Simulation summary

ScGe2InTe5 (space group P3m1)
functional: LAK
remark: doubtful
density of states within about 0.2 eV of the Fermi level: 0.098 states/eV per atom

Sr4Gd3Cu3 (space group P63mc)
functional: PBE+U
largest spin moment on one atom: 7.090 μB

YInN2 (space group P-3m1), at 6 GPa
functional: PET-OMat-S (machine-learned potential)
volume: 13.4 Å³ per atom

InBP2 (space group R3m)
functional: DFT (r2SCAN)
bulk modulus: 89 GPa

TaNb2WRu2 (space group P4mm)
functional: DFT (r2SCAN)
density of states within about 0.2 eV of the Fermi level: 0.803 states/eV per atom

Sc2InGaN4 (space group I4/mmm), +1.5% (001) biaxial strain
functional: DFT-PBE
remark: doubtful: the gap is so narrow that the bands may be inverted
hole mass (harmonic mean over directions): 0.554 m_e

Na2TaNbO6 (space group R3), -1.5% (0001) biaxial strain
functional: DFT-PBE
energy relative to the unstrained cell: 4.240 meV/atom
mean in-plane stress, positive in tension: -3.742 GPa

Cu2ReBr6, sheet
functional: DFT (LDA)
largest spin moment on one atom: 1.693 μB

Cs2O6IBr (space group Cm)
functional: GW (G0W0@PBE)
computed smallest direct gap: 5.200 eV

A15 Mo3Si (space group Pm-3n)
functional: DFT-PBE
volume: 14.8 Å³ per atom
measured: volume 14.64 Å³/atom (diffraction)

SrTiPt2Ga2 (space group Imm2), at 0.5 gigapascals
functional: DFT (r2SCAN)
volume: 19.5 Å³ per atom

Sn3Pb2Si (space group P3m1)
functional: DFT (LDA)
computed band gap: 0.00 eV

rock salt scandium(III) nitride (space group Fm-3m), -2.25% (001) biaxial strain
functional: DFT-PBE
remark: without LO-TO splitting
highest zone-center phonon frequency: 360 cm⁻¹
measured: ScN (Fm-3m): highest zone-centre phonon 340.7 cm⁻¹ (film, spectroscopic ellipsometry)

3R-MoSSe, uniaxially strained by +2% along [11-20]
functional: GW (G0W0@PBE)
computed smallest direct gap: 2.038 eV

MnFePd2 (space group Pmmm)
functional: DFT-PBE
remark: not the ground state
net magnetic moment: 1.91 μB per atom

Mg2Zn3O5 (space group Imm2)
functional: DFT (r2SCAN)
volume: 11.8 Å³ per atom